Simulation summary

Q: What does SevenNet-l3i5 (machine-learned potential) give for Fe2Co4InAl (R-3m, No. 166) ((0001) plane strained biaxially by +3.6%)?
A: The energy relative to the unstrained cell is 33.58 meV/atom and the mean in-plane stress, positive in tension is 11.41 GPa.

Task: estimate the PET-OMat-S (machine-learned potential) result for RuNiAl4 (R-3m).
Answer: shear modulus (Hill average) 36.77 GPa, Young's modulus (Hill average) 99.64 GPa, elastic constant C11 161.4 GPa, elastic constant C12 90.18 GPa, elastic constant C13 88.70 GPa and elastic constant C33 172.9 GPa

Q: What does PBE give for Y2Fe5Ni5 (Amm2, No. 38) ((001) plane strained biaxially by +1%)?
A: The volume is 14.3 Å³ per atom.

Q: What does PET-OMat-S (machine-learned potential) give for Sr2FeO3Cl (P4/nmm) (+3% uniaxial strain along [110], other dimensions held)?
A: The energy relative to the unstrained cell is 7.543 meV/atom and the uniaxial stress, positive in tension is 4.768 GPa.

Q: What does PBE give for an ultrathin sheet of In2SeS (remark: doubtful)?
A: The ionization potential is 6.23 eV.

Task: estimate the LDA result for Ta2W2GeSi7 (Imm2, No. 44) (remark: doubtful: it includes the strain energy of another functional's geometry).
Answer: formation energy -0.41 eV per atom

Q: What does MEAM (force field) give for bcc Fe ((111) plane strained biaxially by +1.5%)?
A: The energy relative to the unstrained cell is 5.971 meV/atom and the mean in-plane stress, positive in tension is 5.286 GPa.

Q: What does PBE give for Li4H3O3Cl (P2_1/m, No. 11)?
A: The volume is 11.4 Å³ per atom.

Task: estimate the LDA result for Ga2NP (R3m, No. 160).
Answer: density of states within about 0.2 eV of the Fermi level 0.081 states/eV per atom

Q: What does LDA give for B31 NiSi ((100) plane strained biaxially by -0.5%)?
A: The density of states within about 0.2 eV of the Fermi level is 0.252 states/eV per atom, the energy relative to the unstrained cell is 0.588 meV/atom and the mean in-plane stress, positive in tension is -1.747 GPa.

Task: estimate the PBEsol result for Mg2AuAgZn2 (P-6m2, No. 187).
Answer: density of states within about 0.2 eV of the Fermi level 0.281 states/eV per atom

Task: estimate the rev-vdW-DF2 result for GeBi3SbTe7 (P3m1, No. 156) ((0001) plane strained biaxially by -3%).
Answer: strain normal to the (0001) plane 3.375 %

Q: What does PBE give for Sr2BiTaO6 (I4/m, No. 87)?
A: The mean electron effective mass is 0.59 electron masses.

Task: estimate the PBE+D3(BJ) result for Mo4SSe4Te3 (P3m1, No. 156).
Answer: elastic constant C44 23.28 GPa and Poisson's ratio (Hill average) 0.198

Q: What does PBE+D3(BJ) give for Ta2Mo2S5Se3 (Pm) (+1% biaxial strain in the (001) plane, other dimensions held) (remark: doubtful)?
A: The density of states within about 0.4 eV of the Fermi level is 0.453 states/eV per atom.

Q: What does PBE give for Ag2CuSn (Fm-3m, No. 225)?
A: The volume is 18.5 Å³ per atom.

Task: estimate the SevenNet-l3i5 (machine-learned potential) result for Zr2HfSiO8 (Cmmm).
Answer: volume 11.7 Å³ per atom

Task: estimate the PBE+D3(BJ) result for InP (+2% [111] uniaxial strain, lateral dimensions fixed) (remark: without LO-TO splitting).
Answer: highest zone-center phonon frequency 293 cm⁻¹
Measurements on unstrained InP (zinc blende, F-43m) find a highest zone-centre phonon of 302 cm⁻¹ (confocal micro-Raman).

Task: estimate the GFN1-xTB (tight binding) result for SnSi5C6 (P3m1, No. 156) (uniaxial [0001] strain of +2.4%).
Answer: volume 11.8 Å³ per atom

Task: estimate the r2SCAN result for Co3Te4 (Fd-3m) (+3% biaxial strain in the (001) plane, other dimensions held).
Answer: density of states within about 0.4 eV of the Fermi level 0.619 states/eV per atom, spin polarisation near the Fermi level -35.62 % and largest spin moment on one atom 1.717 μB

Task: estimate the r2SCAN result for K2CdMnF6 (P4/mmm, No. 123).
Answer: net magnetic moment 0.00 μB per atom

Q: What does SevenNet-l3i5 (machine-learned potential) give for Cs2RbF3 (I4/mmm, No. 139)?
A: The bulk modulus is 20 GPa.

Q: What does PBEsol give for cubic double perovskite Sr2NiMoO6 (under +3% shear between [001] and [110]) (remark: doubtful)?
A: The largest spin moment on one atom is 1.553 μB and the energy relative to the unstrained cell is 2.621 meV/atom.
In experiments on Sr2NiMoO6 (I4/m), the ordered moment is 1.88 μB (for Ni, at 20 K, by neutron diffraction, on a powder).

Task: estimate the PBE+D3(BJ) result for Ga4Sb3As (P-43m, No. 215).
Answer: density of states within about 0.2 eV of the Fermi level 0.020 states/eV per atom